Computed values

Crystal  Symmetry  Case  Method  Result  measured
cubic molybdenum dioxide  #225  -  r²SCAN+U  volume 10 Å³/atom  MoO2 (P21/c): volume = 10.96 Å³/atom (diffraction)
orthorhombic NaSrSb  #62  -  G0W0 with spin-orbit coupling  theoretical band gap 2.0 eV  -
ScZr8Co9Ni3Sn9  P31m  -  r2SCAN meta-GGA  net moment 0.1 μB/atom  -
tetragonal CaTmMn₂C₂  #115  -  r2SCAN meta-GGA  volume 17 Å³/atom  -
MgInSi  P21/m  -  r2SCAN meta-GGA  energy of formation 0.0 eV/atom  -
TiCrMnC  P4/nmm  (001) surface  r2SCAN meta-GGA  surface energy 2.5 J/m2  -
TaOs3  Pm-3m  -  r2SCAN meta-GGA  volume 15 Å³/atom  -
tetragonal Ag₄TeO₅  #119  -  r2SCAN meta-GGA  bulk modulus 80 GPa  -